| formula | symmetry | system | theory | remark | result | lab value |
|---|---|---|---|---|---|---|
| GeSi₅ | Imm2, orthorhombic | (010) facet, 5.8 Å film with H-terminated surfaces | LDA | doubtful: it includes the strain energy of another functional's geometry | γ (relative to bulk and molecular H₂) 0.112 J m-2 | - |
| Ga3N2P | P3m1 | neutral Ga-on-N antisite (site 3 of 4), 36-atom cell, from the pure elements | PBEsol | - | formation energy E_f 3.79 eV | - |
| δ′-Ti2N | I41/amd | (001) surface, 13.2 Å film | PBE | - | work function φ 3.56 eV | - |
| ordered Ga₀.₇₅Al₀.₂₅As | P3m1, trigonal | neutral As vacancy (site 1 of 4), 32-atom simulation cell | PBEsol | doubtful: the moment doesn't fit the electron count, so bands are partly filled on this k-mesh | total magnetic moment per cell 0.667 Bohr magnetons; maximum atom-resolved spin moment 0.044 Bohr magnetons | - |
| ε-gallium monotelluride | - | nanosheet, 1L | PBE+D3(BJ) | - | calculated band-gap energy 1.54 eV | GaTe (C2/m): band gap = 1.67 eV (nanostructure, 4 layers, room-temperature photoluminescence peak) |
| Ta₂NbN₃ | P6̄2c, hexagonal | (101̄0) facet, 4.5-Å-thick slab | PBEsol | - | nearest-neighbor distance averaged over all atoms 2.002 angstrom; slab thickness between the outermost nuclei 3.385 angstrom; closest atom–atom distance 1.984 angstrom | - |
| spinel magnesium gallium oxide | - | neutral Mg vacancy, 28-atom simulation cell | revPBE | - | total magnetic moment per cell 2 Bohr magnetons; maximum atom-resolved spin moment 0.393 Bohr magnetons | - |
| ordered AlP₀.₅Sb₀.₅ | P3m1, trigonal | (112̄0) facet, 8.2-Å-thick slab | HSEsol | - | calculated band-gap energy 1.84 eV | - |
| CoNi₂Cu | Pmm2, orthorhombic | (110) facet, 6.0-Å-thick slab | WC | - | net magnetic moment μ 0.77 μB per atom | - |
| VPt₃ | Pm3̄m, cubic | Ta replacing vanadium, 1-in-8 replacement | PBE | - | substitution energy E_sub -0.82 eV | - |
| ordered Hf₀.₂₅Zr₀.₅Ti₀.₂₅O₂ | I4̄, tetragonal | - | PBEsol | - | formation energy from the elements -3.47 eV per atom | - |
| Cu3Au-type HfRh₃ | - | neutral Rh vacancy, 32-atom simulation cell | r2SCAN | - | average DOS within approximately ±0.4 eV of the Fermi level 0.892 states/eV per atom | - |
| ordered Sn₀.₅Si₀.₅O₂ | - | (010)-oriented slab, ~9 Å thick ({100} of the parent tetragonal lattice), outermost O replaced by S | PBEsol | - | electron affinity 4.34 eV | - |
| Si₈Ge₇S | Cm, monoclinic | middle dopant–dopant configuration | r2SCAN | doubtful: it includes the strain energy of another functional's geometry | binding energy Eb of the defect pair (negative for attraction) 0.204 eV | - |
| Fe3Ni | Cmmm | (010) surface, 7.8 Å film | PBEsol | - | work function φ 4.92 eV | - |
| PdAg₂ | Immm, orthorhombic | (001) facet, 13.0-Å-thick slab | PET-MAD-S 1.6 (machine-learned potential) | - | surface formation energy 1.18 J m-2 | - |